Formula & Symmetry & Case & Functional & Remark & Result & observed \\
\hline
hexagonal BaMgPH & #186 & under biaxial strain of -1% in the (0001) plane & DFT (PBEsol) & - & strain energy 1.541 meV per atom; ⟨σ$_{∥}$⟩ (tension positive) -1.059 GPa & - \\
rhombohedral AgCuF$_{6}$ & #148 & under biaxial strain of +2.4% in the (11$\bar{2}$0) plane & DFT (PBEsol) & - & magnetic moment per atom 0.00 μ_B/atom & - \\
trigonal ScAgTe$_{2}$ & #164 & - & r2SCAN meta-GGA & - & lowest zone-centre optic mode frequency (negative when imaginary) 52.48 1/cm & - \\
monoclinic CsAgAsCl$_{6}$ & #5 & [001] axis strained uniaxially by +0.5% & DFT-LDA & doubtful: the average over energy may be far from the value at the Fermi level itself, and can even change the other way & N(E) within ~0.2 eV of E$_{F}$ 0.576 states/eV per atom & - \\
rock-salt InN & #225 & [111] axis strained uniaxially by +0.5% & HSE06 hybrid DFT & - & lattice parameter a 4.643 Å; density 8.548 g cm⁻³; nearest-neighbor distance averaged over all atoms 2.322 Å; shortest bond length from N to its first coordination sphere 2.322 Å; largest N–ligand distance in the first coordination shell 2.322 Å; ⟨ε$_{⊥}$⟩ -0.102 % & unstrained InN (P63mc): density = 6.88 g/cm³ \\
hexagonal LaRh$_{3}$Al$_{2}$ & #191 & - & DFT-LDA & - & N(E) within ~0.2 eV of E$_{F}$ 0.525 states/eV per atom & - \\
BeSe & P-3m1 & - & HSE06+D3 & - & calculated bandgap 3.78 eV & BeSe (F-43m): band gap = 4.0 eV \\
NiTeSe & P3m1 & - & HISS & - & volume per atom 20.5 Å3/atom & - \\
cubic RbVCl$_{6}$ & #216 & - & r2SCAN meta-GGA & doubtful & electron effective mass m* 2.18 m0 & - \\
Al & - & - & rSCAN & - & N(E) within ~0.2 eV of E$_{F}$ 0.350 states/eV per atom; Fermi velocity averaged over the Fermi surface 15.36 10⁵ m/s; orientationally averaged unscreened plasma frequency 12.36 eV; mean ρ$_{0}$ × λ over crystal directions 5.309 10⁻¹⁶ Ω m² & plasma energy = 12.3 eV (Drude fit to optical data), product of resistivity and mean free path = 7.6 10⁻¹⁶ Ω m² (single crystal, by Fuchs' model, residual resistivity against thickness) \\
MnAlTe & F-43m & on the lattice of MnRhTe & r2SCAN meta-GGA & without LO-TO splitting & top zone-centre optical mode 256 1/cm & - \\
rhombohedral Ba$_{3}$SiSe$_{4}$O & #160 & - & r2SCAN meta-GGA & - & electron effective mass m* 0.68 m0 & - \\
Ga5AlAs4N2 & P3m1 & - & HSE06 hybrid DFT & - & N(E) within ~0.4 eV of E$_{F}$ 0.048 states/eV per atom & - \\
rhombohedral CoCu$_{3}$ & #166 & keeping the CoPt$_{3}$ lattice & r2SCAN meta-GGA & - & nearest-neighbor distance averaged over all atoms 2.726 Å; mean Cu-site bond distance (CN = 12) 2.735 Å & - \\
tetragonal AlLaZnIn$_{2}$ & #107 & - & SevenNet-0 (machine-learned potential) & without LO-TO splitting & top zone-centre optical mode 281 1/cm & - \\
monoclinic Ru$_{2}$CoNi$_{2}$ & #12 & - & PBEsol+SOC & - & calculated bandgap 0.00 eV & - \\